DFT results

Within GGA-PBE, NpAsTe (P4/nmm) is found to have an E_f of -0.66 eV/atom.
tetragonal B2BaIr5W (P4/mmm) was studied in GGA-PBE, where its density ρ equals 14.61 g/cm3, its E_hull (compound itself excluded from the hull) equals 46 meV per atom, its cohesive energy equals 7.00 eV/atom and its density of states at the Fermi level equals 0.30 per eV per atom.
Within HSE06 hybrid DFT, CdFeS2 (P-4m2) is found to have a calculated E_g (direct) of 2.69 eV.
tetragonal AgB2Rh5Sc2 (P4/mmm) was studied in r2SCAN meta-GGA, where its volume equals 14.1 A^3/atom.
Within GGA-PBE, vacancy-ordered double perovskite Cs2HfI6 is found to have a volume of 48.1 A^3/atom. In experiments on Cs2HfI6 (Fm-3m), the volume is 43.46 Å³/atom (diffraction).
orthorhombic MnO20Ta2Ti7 (Cmmm) was studied in r2SCAN+U, where its E_f equals -3.19 eV/atom.
Within r2SCAN meta-GGA, monoclinic La2O6RuV (P21/c) is found to have a maximum local magnetic moment of 0.99 Bohr magnetons, a magnetisation μ_0M of 0.10 T and an energy of the lowest non-ferromagnetic order relative to the ferromagnetic state of 7 meV per magnetic atom.
triclinic Al3Cl13Cs2Li2 (P1) was studied in r2SCAN+rVV10, where its E_f equals -2.05 eV/atom.
tetragonal BeMn2 (I4/mcm) was studied in r2SCAN meta-GGA, where its maximum local magnetic moment equals 3.24 Bohr magnetons, its magnetisation μ_0M equals 0.00 T, its Fermi-level spin polarization magnitude equals 0.0 % and its energy of the lowest non-ferromagnetic order relative to the ferromagnetic state equals -201 meV per magnetic atom.
orthorhombic BeMnZr (Imma) was studied in r2SCAN+rVV10, where its calculated energy band gap equals 0.00 eV.
rhombohedral ordered SrTe0.5S0.5 (R-3m) was studied in r2SCAN meta-GGA, where its volume equals 32.3 A^3/atom.
Within r2SCAN meta-GGA, BaLa2Zn3Sn3 (P63/mmc) is found to have a net spin moment of 0.05 Bohr magnetons per atom.